Computed values

r2SCAN meta-GGA run on tetragonal Ag2AuIn (P4/mmm) finished: ρ0λ within the basal plane = 8.774 10⁻¹⁶ Ω m², c-axis resistivity–mean free path product = 10.44 10⁻¹⁶ Ω m²
DFT (PBEsol) run on rhombohedral B2Ga5InN8 (R3m) (remark: doubtful) finished: ε(0) = 17
DFT-LDA run on defect chalcopyrite Al2HgTe4 finished: cell volume per atom = 31 Å³ per atom
MACE-MPA-0 (machine-learned potential) run on monoclinic BaO6PdSe2 (C2/c) finished: E_f = -1.4 eV/atom
HSE06 hybrid DFT run on orthorhombic Cu2GaInS2Se2 (Fmm2) finished: theoretical Eg = 1.1 eV [experimental value: Cu2GaInS2Se2 (alloy, I-42d): band gap 1.56 eV (nanostructure, 295 K, optical absorption)]
rVV10 run on monoclinic PoSe8Te3 (C2) finished: direction-averaged hole mass mh (harmonic mean) = 0.154 m_e, VRH shear modulus G = 16.22 GPa, E_VRH = 40.93 GPa, largest normal-mode wavenumber at the simulation cell's Brillouin-zone center = 172.1 1/cm, TeSe2–PoSe2 mixing energy (C2 endmembers as reference) = 3.455 meV per atom, νH = 0.261
TM run on ZrPt2SSe5 (P3m1) finished: DOS within ~0.2 eV of EF = 0.114 states/eV per atom
DFT (PBEsol) run on rhombohedral As3In5NSb (R3m) finished: bulk modulus B0 = 57 GPa